Calculated properties

compound & symmetry & case & method & calculated Eg [eV] & experiment \\
\hline
R-Nb2O5 & - & [010] axis strained uniaxially by -2% & GW (G0W0@r2SCAN) & 3.91 & Nb2O5 (phase not stated): band gap = 3.4 eV (n-type) \\
InGaN2 & I-42d & - & HSE06 & 1.50 & In0.5Ga0.5N (alloy, wurtzite, P63mc): band gap = 1.75 eV (film, 295 K, optical absorption) \\
triclinic Zn4Sn3GeN8 & #1 & - & TM & 0.57 & - \\
tetragonal TiRuAuSn & #119 & - & OFR2 & 0.00 & - \\